According to DFT (LDA), half-Heusler TaFeSb [#216] ((001)-plane biaxial strain: +0.5%) has a calculated band gap of 0.81 eV. When unstrained TaFeSb (F-43m) is measured, the band gap is 0.53 eV (room-temperature FTIR reflectance).
At the BLYP level, Sn$_{4}$ZnSe$_{5}$ [#139] shows a formation energy of -0.48 eV/atom.
At the DFT-PBE level, Sc6Co16Si7 [Fm-3m] shows a lattice constant a of 11.38 Å. In the lab, it shows a = 11.438 Å (Mg6Cu16Si7 type).
At the DFT-PBEsol level, Lu$_{2}$TiCoO$_{6}$ [#225] shows a volume of 10.6 Å³/atom.
According to DFT-r2SCAN, Sr$_{2}$MnNbO$_{6}$ [#139] has a largest spin moment on one atom of 3.670 μB.
According to DFT-r2SCAN, GeSi$_{5}$ [#51] (external pressure of 4.5 GPa) has a volume of 19.7 Å³/atom.
At the PBE+D3(BJ) level, NbW2MoSe8 [P-6m2] (-3% biaxial strain in the (0001) plane) shows a strain normal to the (0001) plane of 1.300 %.
At the DFT-PBEsol level, ordered Sn$_{0.5}$Ge$_{0.5}$ [#13] shows a volume of 23.9 Å³/atom.
According to MACE-MPA-0+D3(BJ) (machine-learned potential), CuSbPI [#156] has a formation energy of -0.08 eV/atom.
At the DFT-HSE06 level, a sheet of AsSbSeTe$_{2}$ (remark: doubtful) shows an electron affinity of 3.98 eV.
At the SevenNet-l3i5 (machine-learned potential) level, orthorhombic copper germanium selenide shows an energy relative to the Cc order of -0.531 meV/atom.
According to DFT-PBEsol, RuAl3 [Cmmm] (on the lattice of AgAl3) has a magnetic moment of 0.05 μB/atom.
According to DFT-PBE, Ca$_{4}$ZnO$_{5}$ [#139] (+3% [001] uniaxial strain) has a calculated band gap of 2.25 eV.
At the DFT-PBE level, ZrSnO$_{4}$ [#65] ((010)-plane biaxial strain: -3%) (remark: without LO-TO splitting) shows a highest zone-center phonon of 796 cm-1.
At the DFT-PBEsol level, ordered In$_{0.5}$Ga$_{0.5}$As [#8] shows a lattice constant a of 18.06 Å, a lattice constant b of 4.152 Å, a lattice constant c of 8.338 Å, a density of 5.474 g/cm³, a mean distance to the nearest neighbour of 2.494 Å and a β of the conventional cell of 103.3 °.
At the DFT-PBE level, R8 germanium shows a density of states within about 0.2 eV of the Fermi level of 0.137 states/eV per atom, a shear modulus (Hill average) of 38.81 GPa, a Young's modulus (Hill average) of 94.39 GPa, an energy relative to the P63/mmc structure of 130.8 meV/atom, a Poisson's ratio (Hill average) of 0.216 and a Vickers hardness (empirical estimate) of 5.860 GPa. When Ge (Fd-3m) is measured, the shear modulus is 54.5 GPa (isotropic aggregate from single-crystal elastic constants), the Young's modulus is 130 GPa, the Poisson's ratio is 0.27 (298 K) and the Knoop hardness is 7.65 GPa.